DFT results

Compound, Space group, System, Functional, Remark, Result, measured
CuSeO3, P21/m, -, MACE-MPA-0 (machine-learned potential), -, average volume per atom 12.2 Å^3/atom, CuSeO3 (P-1): volume 13.20 Å³/atom (diffraction)
Pt₂Sn₂S₆TeSe, Cm, -, r2SCAN+D3(BJ), -, lowest ω_opt(Γ) (< 0 if imaginary) 73.79 cm⁻¹, -
Pd₃CoFe₂, P2/m, -, EAM (force field), -, average volume per atom 13.3 Å^3/atom, -
Cd₃Be₃S₅Se, P3m1, -, GGA-PBEsol, -, elastic constant C13 46.84 GPa; elastic constant C33 168.9 GPa; elastic constant C44 19.51 GPa; Poisson's ratio (Voigt–Reuss–Hill average) 0.333; longitudinal wave speed c_L in a polycrystal 4.923 km/s; shear sound speed (polycrystalline) 2.462 km/s, -
NaAcPH, P4/nmm, -, HSE, -, mass density 5.641 g/cm3; mean nearest-neighbour distance 2.747 Å; lattice parameter along the a axis 4.222 Å; c 9.313 Å; mean distance between the sodium site and the 4 closest atoms 2.926 Å, -
Sc2AlF9, P-3m1, -1.6% biaxial strain in the (0001) plane, r2SCAN+D3(BJ)-ATM, -, calculated min. direct gap 7.280 eV, -
SrMgSb, I4/mmm, on the lattice of CaMgSb, HSE, without LO-TO splitting, ω_max(Γ) 261 cm⁻¹, -
Zr₃TeS₃Se₂, Cm, -, rVV10, -, bulk modulus B 31 GPa, -
GaAl₃PAs₂Sb, P1, -, GGA-PBEsol, -, bulk modulus B 69 GPa, -
Ga₂InLuN₄, I4̄, -, r²SCAN, -, average volume per atom 13.6 Å^3/atom, -
ZnLi₂GeS₂Se₂, C2, -, r²SCAN, doubtful, hole effective mass (harmonic mean over directions) 1.300 m_0, -
MnNaSb, P4/nmm, -, B3LYP, -, largest on-site spin moment 4.519 μB, "ordered moment 4.08 μB (powder, for Mn, 24 K, neutron diffraction)"